First-principles data

Compound & Symmetry & Theory & Remark & Volume [A^3/atom] & experiment \\
\hline
AuI & P42/ncm & optB86b-vdW & - & 32 & volume = 32.48 Å³/atom (diffraction) \\
Heusler AlNbNi2 & - & OFR2 & - & 13 & - \\
rhombohedral thallium bismuth telluride (TlBiTe2) & R-3m, #166 & revPBE & - & 38 & - \\
rhombohedral AgAsSe2 & R-3m, #166 & HSE06 & - & 21 & volume = 22.54 Å³/atom (diffraction) \\
tetragonal Au2Lu & I4/mmm, #139 & vdW-DF3-opt2 & - & 20 & - \\
argyrodite-type Ag8SiS6 & Pna21, #33 & BLYP & it relaxed far from the starting structure & 23 & volume = 19.59 Å³/atom (diffraction) \\
orthorhombic manganese sulfate (MnSO4) & Cmcm, #63 & vdW-DF-cx & - & 12 & volume = 12.09 Å³/atom (diffraction) \\
orthorhombic samarium scandate (SmScO3) & Pnma, #62 & BLYP & - & 13 & volume = 12.70 Å³/atom (diffraction) \\
tetragonal YNaTe4O10 & P42/nbc, #133 & PBEsol & - & 17 & volume = 16.82 Å³/atom (298 K, diffraction) \\
pyrochlore lanthanum zirconate & - & revPBE+D3 & - & 14 & volume = 14.26 Å³/atom (diffraction) \\
monoclinic In3CuK2Se6 & C2/c, #15 & HSE06+D3 & it relaxed far from the starting structure & 28 & volume = 28.88 Å³/atom (293 K, diffraction) \\
delta-yttrium sulfide & - & BLYP & - & 25 & volume = 23.57 Å³/atom (293 K, diffraction) \\
FeI2 & P-3m1 & PBE+D3 & D3 may have made this false & 30 & - \\
PbVO3Cl & Pnma & PBE & - & 18 & - \\
hexagonal In2SrAs2 & P63/mmc, #194 & PBE0 & - & 28 & - \\
tetragonal barium manganese arsenide (BaMn2As2) & I4/mmm, #139 & r2SCAN & - & 23 & - \\
monoclinic Pb4B2O10S & P21/c, #14 & revTPSS & - & 15 & volume = 14.55 Å³/atom (294 K, diffraction) \\
AgNbO3 & Pbcm & r²SCAN0 & - & 12 & volume = 12.15 Å³/atom (292 K, diffraction) \\
chalcopyrite copper indium sulfide & - & HSE06 & - & 22 & volume = 21.20 Å³/atom (diffraction) \\
AlB2-type tantalum diboride & - & rVV10 & - & 9 & volume = 8.81 Å³/atom (diffraction) \\
hexagonal Mo5Ge3 & P63/mcm, #193 & vdW-DF2 & - & 17 & - \\
A15 trichromium silicide & - & MACE-MPA-0 (a learned potential that was trained on PBE), at its own relaxed structure and not DFT's & - & 11 & volume = 11.81 Å³/atom (diffraction) \\
cubic Al2Mg3Si3O12 & Ia-3d, #230 & r²SCAN+D4 & - & 9 & volume = 9.40 Å³/atom (diffraction) \\
tetragonal red lead & - & rev-vdW-DF2 & - & 19 & volume = 18.20 Å³/atom (293 K, diffraction) \\